{"formula": "NaYBr4", "sg": "P2/c", "xc": "HSE06 hybrid DFT", "computed smallest valence-to-conduction band separation at the same k-point [eV]": 5.18}
{"formula": "LiTiAl2", "sg": "I4/mmm", "xc": "r2SCAN meta-GGA", "volume [A^3/atom]": 16.0}
{"formula": "sodium thioantimonite", "sg": "R3m", "xc": "r²SCAN+rVV10", "volume [A^3/atom]": 25.9}
{"formula": "indium tantalum oxide In2Ta4O11", "sg": "R-3c", "xc": "r2SCAN meta-GGA", "computed smallest valence-to-conduction band separation at the same k-point [eV]": 1.48}
{"formula": "HfNbMo4 intermetallic", "sg": "P4/mmm", "xc": "r2SCAN meta-GGA", "density [g/cm^3]": 10.79, "decomposition energy ΔE_d (compound minus competing phases) [meV per atom]": 29, "crystal binding energy relative to isolated atoms [eV atom⁻¹]": 6.00, "electronic DOS g(E_F) [per eV per atom]": 0.52}
{"formula": "AgS8Sb5", "sg": "P-1", "xc": "r²SCAN+rVV10", "formation enthalpy [eV atom⁻¹]": -0.29}
{"formula": "yttrium indium nitride Y3InN", "sg": "Pm-3m", "xc": "r2SCAN meta-GGA", "volume [A^3/atom]": 22.2}
{"formula": "lutetium oxychloride", "sg": "P4/nmm", "xc": "r²SCAN+D4", "computed smallest valence-to-conduction band separation at the same k-point [eV]": 5.50}
{"formula": "rubidium strontium bismuth oxide RbSr3BiO6", "sg": "R-3c", "xc": "r2SCAN meta-GGA", "net magnetization [μ_B/atom]": 0.00}
{"formula": "BrSY", "sg": "Pmmn", "xc": "r2SCAN meta-GGA", "effective hole mass m_h* along the direction of largest mass [m0]": 15.11, "separation ΔE between the top valence band and the next lower band at the hole band edge [eV]": 0.07, "smallest vertical gap to the next band up among states near the conduction band edge [eV]": 0.07, "minimum splitting between the top two valence bands near the VBM [eV]": 0.00, "r2SCAN conduction-band effective mass along the lightest intralayer direction [m0]": 0.62, "r2SCAN in-plane m*_e,max/m*_e,min": 2.8}
{"formula": "P2S6Sn", "sg": "R3", "measured": "electronic permittivity = 6.645 (single crystal, in the basal plane, constant term A)", "xc": "r2SCAN meta-GGA", "high-frequency dielectric constant ε_∞": 6.22}
{"formula": "thallium calcium fluoride TlCaF3", "sg": "C2/m", "xc": "r²SCAN+rVV10", "net magnetization [μ_B/atom]": 0.00}
{"formula": "HN3Zr4", "sg": "Pm-3m", "xc": "isotropic Eliashberg theory in PBEsol", "isotropic Migdal–Eliashberg critical temperature [K]": 7.6}
{"formula": "BaMgPb intermetallic", "sg": "P4/nmm", "xc": "r2SCAN meta-GGA", "formation enthalpy [eV atom⁻¹]": -0.65}
{"formula": "radium tungsten oxide RaWO4", "sg": "I4_1/a", "xc": "r2SCAN meta-GGA", "density [g/cm^3]": 7.29, "decomposition energy ΔE_d (compound minus competing phases) [meV per atom]": -83, "crystal binding energy relative to isolated atoms [eV atom⁻¹]": 6.29}
{"formula": "AlB2-type CaSi2", "sg": "P6/mmm", "measured": "CaSi2 (R-3m): density = 2.41 g/cm³ (X-ray)", "xc": "r2SCAN meta-GGA", "density [g/cm^3]": 2.62, "electronic DOS g(E_F) [per eV per atom]": 0.527}